DFT results

* B2 thorium monophosphide: GGA-PBEsol Poisson's ratio (Hill) 0.304, speed of sound (longitudinal, polycrystalline) 4.269 km/s, polycrystalline transverse sound velocity 2.266 km/s, θ<sub>D</sub> from elastic constants 270.9 K
* CoPt2Ni [Pmmm]: GGA-PBE Poisson's ratio (Hill) 0.297, speed of sound (longitudinal, polycrystalline) 4.782 km/s, polycrystalline transverse sound velocity 2.570 km/s, θ<sub>D</sub> from elastic constants 359.4 K
* fcc elemental ruthenium: GGA-PBE Poisson's ratio (Hill) 0.251, speed of sound (longitudinal, polycrystalline) 6.785 km/s, polycrystalline transverse sound velocity 3.912 km/s, θ<sub>D</sub> from elastic constants 536.8 K; vs experiment: Ru (A3, P63/mmc): Debye temperature 580 K; Ru (P63/mmc): longitudinal speed of sound 6.78 km/s (single crystal, 295 K), transverse speed of sound 3668 m/s (polycrystal, 293 K); Ru (hcp, P63/mmc): Poisson's ratio 0.25
* NbAg<sub>3</sub>S<sub>4</sub> [P-43m]: PET-MAD-S 1.6+D3(BJ) (machine-learned potential) Poisson's ratio (Hill) 0.259, speed of sound (longitudinal, polycrystalline) 3.156 km/s, polycrystalline transverse sound velocity 1.801 km/s, θ<sub>D</sub> from elastic constants 198.2 K
* rocksalt hafnium(III) nitride [Fm-3m]: GGA-PBEsol Poisson's ratio (Hill) 0.255, speed of sound (longitudinal, polycrystalline) 6.060 km/s, polycrystalline transverse sound velocity 3.478 km/s, θ<sub>D</sub> from elastic constants 510.3 K; vs experiment: Poisson's ratio 0.25 (cubic), Debye temperature 291 K (NaCl type, 298 K, diffraction, X-ray Debye-Waller factors)
* cadmium thiochromite thiospinel: GGA-PBE Poisson's ratio (Hill) 0.328, speed of sound (longitudinal, polycrystalline) 5.465 km/s, polycrystalline transverse sound velocity 2.767 km/s, θ<sub>D</sub> from elastic constants 342.6 K; vs experiment: Debye temperature 415 K (spinel, 172 to 673 K, calorimetric, heat capacity)
* cubic zirconium(IV) carbide: WC Poisson's ratio (Hill) 0.207, speed of sound (longitudinal, polycrystalline) 8.324 km/s, polycrystalline transverse sound velocity 5.061 km/s, θ<sub>D</sub> from elastic constants 711.3 K; vs experiment: Poisson's ratio 0.2, longitudinal speed of sound 8.24 km/s (298 K), Debye temperature 700 K (from elastic constants, per gram-atom basis, average or preferred value)
* Au [Fm-3m]: r²SCAN Poisson's ratio (Hill) 0.443, speed of sound (longitudinal, polycrystalline) 3.094 km/s, polycrystalline transverse sound velocity 0.991 km/s, θ<sub>D</sub> from elastic constants 129.1 K; vs experiment: Poisson's ratio 0.44 (polycrystal, 295 K), longitudinal speed of sound 3240 m/s (293 K, hard-drawn), transverse speed of sound 1.2 km/s (approximate), Debye temperature 170 K (3-layer polytype, calorimetric, Debye curve fitted where Cm = half of 3R)
* metallic silver [Fm-3m]: GGA-PBE Poisson's ratio (Hill) 0.361, speed of sound (longitudinal, polycrystalline) 3.582 km/s, polycrystalline transverse sound velocity 1.670 km/s, θ<sub>D</sub> from elastic constants 214.5 K; vs experiment: Poisson's ratio 0.38 (fcc), longitudinal speed of sound 3650 m/s (298 K), transverse speed of sound 1610 m/s (298 K), Debye temperature 225 K (fcc)
* diamond-cubic Ge [Fd-3m]: GGA-PBEsol Poisson's ratio (Hill) 0.217, speed of sound (longitudinal, polycrystalline) 5.017 km/s, polycrystalline transverse sound velocity 3.015 km/s, θ<sub>D</sub> from elastic constants 349.1 K; vs experiment: Poisson's ratio 0.278 (diamond cubic, 125 to 375 K), longitudinal speed of sound 5400 m/s (low frequency), transverse speed of sound 3.26 km/s, Debye temperature 360 K (diamond type)